Simulation summary

| compound | symmetry | system | method | remark | result | expt. |
|---|---|---|---|---|---|---|
| HgWO4 | C2/c | - | r²SCAN+rVV10 | - | formation energy per atom -1.74 eV per atom | formation enthalpy -937 kJ/mol (298 K) |
| MgTeO4 | Cmmm | - | r2SCAN | - | electron effective mass m* 0.33 mₑ | - |
| copper(II) telluride | P-3m1 | - | r²SCAN+rVV10 | - | formation energy ΔE_cp relative to the most competing phases 8 meV per atom; total DOS at the Fermi energy 0.52 per eV per atom | - |
| hematite (iron sesquioxide) | - | - | r²SCAN+U | - | cell volume per atom 10.1 Å3/atom | volume 10.09 Å³/atom (diffraction) |
| LiMgVO4 | Cmcm | - | r2SCAN | without LO-TO splitting | highest-frequency Γ mode without LO–TO splitting 919 cm^-1 | - |
| Ho2RuGa | P4/mmm | - | r2SCAN | 4f moments left out | net magnetic moment μ 0.00 Bohr magnetons per atom | - |
| cubic Sc2O3 | Ia-3 | - | HSE06 | - | calculated minimum vertical gap between the valence and conduction bands 5.70 eV | band gap 6.3 eV (bixbyite) |
| KLaPd4 | F-43m | - | r2SCAN | - | formation energy ΔE_cp relative to the most competing phases 33 meV per atom; total DOS at the Fermi energy 0.29 per eV per atom | - |
| Li5NCl2 | P-6m2 | - | r2SCAN | - | formation energy per atom -1.24 eV per atom | - |
| CsGaSe2-mC16 | - | - | r2SCAN | - | optical permittivity ε_opt 4.18 | - |
| CaNiBN | P4/nmm | - | r2SCAN | - | ρ_ph(300 K) along the best-conducting direction (r2SCAN) 33.10 μΩ-cm; resistivity ratio of the least conductive to the most conductive direction at the r2SCAN level 12.58; phonon-limited resistivity at 77 K from the Ziman formula (r2SCAN) 3.44 μΩ-cm; phonon-limited TCR at room temperature 0.47 % per K; τ_Drude (300 K, r2SCAN) 17.6 fs; plasma energy ħω_p (r2SCAN) 2.41 eV | - |
| Cs2TeO3 | P-3 | - | an independent-particle absorption spectrum (r²SCAN, shifted to HSE06's gap) | - | ion-clamped dielectric constant within the independent-particle approximation (IPA) 2.98; constringence 30.8; variation of the optical absorption onset with polarisation 0.15 eV; α(240 nm) 28.42 per μm; calculated absorption onset offset E_onset − E_g 0.12 eV | - |
| silver aluminum disulfide | P-4m2 | - | r²SCAN+rVV10 | - | net magnetic moment μ 0.00 Bohr magnetons per atom | - |
| scandium monochloride | R-3m | - | r²SCAN+rVV10 | - | plasma energy (minimum over polarisation directions) 0.27 eV; integrated solar absorptance A_sol of an optically flat surface 70 %; −Re(ε)/Im(ε) at a wavelength of 633 nm 0.00; R at 633 nm 31 % | - |
| RbCu2Si | R-3m | - | r2SCAN | - | calculated density 4.37 g/cm^3; formation energy ΔE_cp relative to the most competing phases 21 meV per atom; atomisation energy per atom 3.36 eV per atom; total DOS at the Fermi energy 0.42 per eV per atom | - |
| YRu3B2 | P6/mmm | - | isotropic Eliashberg theory in r²SCAN | - | r2SCAN superconducting transition temperature from isotropic Eliashberg theory 3.4 K | superconducting temperature 0.71 K (from the heat capacity, on a polycrystal) |
| LiReCo3P12 | R-3 | - | r2SCAN | - | formation energy per atom -0.44 eV per atom | - |
| Cs2K4HgS3 | R3m | gap: HSE06, wavelength: 589, thickness: 500 | r²SCAN+rVV10 with independent particles and HSE06's gap | - | ion-clamped dielectric constant within the independent-particle approximation (IPA) 3.72 | - |
| Mg2Pd4SnSi | P4/mmm | - | r2SCAN | - | formation energy per atom -0.64 eV per atom | - |
| germanium monotelluride | P6_3mc | - | DD-RSH-CAM with spin-orbit coupling | - | calculated minimum direct energy gap less the fundamental gap with the dielectric-dependent range-separated hybrid DD-RSH-CAM 0.63 eV | - |
| Lu2RuZn | Amm2 | - | r2SCAN | - | formation energy per atom -0.38 eV per atom | - |
| CdGa4Bi4S | R3m | - | r²SCAN+rVV10 | - | −Re(ε)/Im(ε) at a wavelength of 633 nm 0.00; R at 633 nm 44 %; visible light transmission (VLT) at 10 nm film thickness 36 %; reflectance difference between polarizations at 633 nm 1 points | - |
| Th4GeAs3 | Pm-3m | - | r2SCAN | - | r2SCAN resistivity of a square wire of width 8 nm at room temperature 30.4 μΩ-cm | - |
| TiPN3 | Cc | - | r2SCAN | - | net magnetic moment μ 0.00 Bohr magnetons per atom | - |